We ran r2SCAN on tin on the vanadium site in monoclinic calcium metavanadate (CaV$_{2}$O$_{6}$) (#12) (1 out of 6) and found that its calculated largest eigenvalue gap in the neighborhood of the Fermi level is 1.830 eV and its calculated HOMO-LUMO energy gap ΔE$_{HL}$ is 1.153 eV. We ran evGW0@r2SCAN on gallium on the indium site in tetragonal Cs$_{2}$InCl$_{5}$ (#107) (1 out of 4) and found that its calculated largest eigenvalue gap in the neighborhood of the Fermi level is 6.707 eV and its calculated HOMO-LUMO energy gap ΔE$_{HL}$ is 6.707 eV. When La2ZrO5 (Cmcm) is calculated with HSE06, the calculated largest eigenvalue gap in the neighborhood of the Fermi level is 5.129 eV and the calculated HOMO-LUMO energy gap ΔE$_{HL}$ is 5.129 eV. When Se substituting for As (next to 2 Al and 2 Ga) in Ga3AlAs4 (P-4m2) (1 in 16) is calculated with PBEsol, the calculated largest eigenvalue gap in the neighborhood of the Fermi level is 0.575 eV and the calculated HOMO-LUMO energy gap ΔE$_{HL}$ is 0.000 eV. As measured, Ga0.75Al0.25As (alloy, F-43m) has a band gap of 1.81 eV (film, 300 K, direct, reflectivity). We ran SG4 on tellurium on the antimony site in rhombohedral Cs$_{2}$K$_{2}$ZnSb$_{2}$ (#166) (1 out of 8) and found that its calculated largest eigenvalue gap in the neighborhood of the Fermi level is 0.745 eV and its calculated HOMO-LUMO energy gap ΔE$_{HL}$ is 0.000 eV. We ran r2SCAN50 on nitrogen on the oxygen site (3-fold site) in monoclinic gadolinium niobate (GdNbO$_{4}$) (#15) (1 out of 16) (remark: doubtful) and found that its calculated largest eigenvalue gap in the neighborhood of the Fermi level is 5.776 eV. In the lab, GdNbO4 (C2/c) shows an optical gap of 4.93 eV (from a fit that allows for excitons, at an unstated temperature, by diffuse reflectance, on a powder). We ran PBE0 on a neutral silicon vacancy in monoclinic barium thiosilicate (Ba$_{2}$SiS$_{4}$) (#11) (28-site supercell) and found that its calculated largest eigenvalue gap in the neighborhood of the Fermi level is 3.448 eV and its calculated HOMO-LUMO energy gap ΔE$_{HL}$ is 3.448 eV. We ran HSE06 on orthorhombic In$_{3}$AlN$_{4}$ (#31) and found that its calculated largest eigenvalue gap in the neighborhood of the Fermi level is 1.342 eV and its calculated HOMO-LUMO energy gap ΔE$_{HL}$ is 1.342 eV. We ran HSE06 on Se substituting for O in delafossite LaCuO2 (R-3m) (1 in 16) and found that its calculated largest eigenvalue gap in the neighborhood of the Fermi level is 3.506 eV and its calculated HOMO-LUMO energy gap ΔE$_{HL}$ is 3.506 eV. We ran DD-r2SCANH on a neutral zinc vacancy in rhombohedral Zn$_{2}$CrAl$_{3}$O$_{8}$ (#166) (28-site supercell) (remark: doubtful) and found that its calculated largest eigenvalue gap in the neighborhood of the Fermi level is 1.879 eV. We ran TM on MgZn3SSe3 (Cm) and found that its calculated largest eigenvalue gap in the neighborhood of the Fermi level is 1.923 eV and its calculated HOMO-LUMO energy gap ΔE$_{HL}$ is 1.923 eV. We ran r2SCAN on a neutral silver vacancy in rhombohedral Na$_{2}$AgSbBr$_{6}$ (#146) (40-site supercell) and found that its calculated largest eigenvalue gap in the neighborhood of the Fermi level is 2.140 eV and its calculated HOMO-LUMO energy gap ΔE$_{HL}$ is 0.000 eV. When Ga8PAs7 (Pmm2) is calculated with HSE06, the calculated largest eigenvalue gap in the neighborhood of the Fermi level is 1.550 eV and the calculated HOMO-LUMO energy gap ΔE$_{HL}$ is 1.550 eV. When tellurium on the sulfur site (site 5 of 10) in triclinic AgZn$_{3}$InS$_{5}$ (#1) (1 out of 20) is calculated with LDA, the calculated largest eigenvalue gap in the neighborhood of the Fermi level is 0.928 eV and the calculated HOMO-LUMO energy gap ΔE$_{HL}$ is 0.928 eV. When a neutral indium vacancy (site 3 of 4) in monoclinic In$_{4}$Al$_{3}$AsSb$_{6}$ (#8) (42-site supercell) is calculated with HSE06, the calculated largest eigenvalue gap in the neighborhood of the Fermi level is 0.691 eV and the calculated HOMO-LUMO energy gap ΔE$_{HL}$ is 0.000 eV. We ran PBEsol on a neutral potassium vacancy (site 2 of 2) in monoclinic potassium tetrabromozincate (K$_{2}$ZnBr$_{4}$) (#11) (28-site supercell) and found that its calculated largest eigenvalue gap in the neighborhood of the Fermi level is 3.778 eV and its calculated HOMO-LUMO energy gap ΔE$_{HL}$ is 0.000 eV.